DFT results

Compound & Symmetry & System & lab value & Theory & Remark & Volume [Å^3/atom] \\
\hline
NaCl-type gallium arsenide & - & - & GaAs (F-43m): volume 22.59 Å³/atom (diffraction) & PBE & - & 19.6 \\
Ge2 Sb1 Ta1 & R3m & - & - & PBE & - & 21.5 \\
MoWS$_{4}$ (molybdenum tungsten sulfide) & P$\bar{6}$m2 & +0.8% equibiaxial strain in (0001) & - & rev-vdW-DF2 & - & 18.1 \\
InGaN$_{2}$ (indium gallium nitride) & P3m1 & +2% equibiaxial strain in (10$\bar{1}$0) & - & PBEsol & - & 13.7 \\
gray tin (tin) & - & -1.6% axial strain in the [001] direction & unstrained Sn (Fd-3m): volume 34.19 Å³/atom (diffraction) & PET-OMAD-S (machine-learned potential) & - & 34.6 \\
trigonal tellurium & P3$_{1}$21 & - & volume 33.77 Å³/atom (diffraction) & PBEsol+D3(BJ) & - & 29.9 \\
TiVO$_{4}$ (titanium vanadium oxide) & P2$_{1}$/m & - & - & MACE-MPA-0+D3(BJ) (machine-learned potential) & - & 16.7 \\
Hf$_{2}$ZrNbSi$_{4}$ (hafnium zirconium niobium silicide) & Pmm2 & - & - & PET-OMat-S (machine-learned potential) & - & 17.4 \\
Ga2 N1 P1 & P$\bar{6}$m2 & - & - & rev-vdW-DF2 & doubtful & 20.1 \\
C & Fd-3m & -1% uniaxial strain along [001] & unstrained C (Fd-3m): volume 5.67 Å³/atom (293 K, diffraction) & PBE & - & 5.6 \\
B1 potassium hydride & - & - & volume 23.15 Å³/atom (diffraction) & PBE & - & 23.1 \\
Mn$_2$YHo$_2$Si$_3$ & No. 63 & - & - & PBE & - & 19.0 \\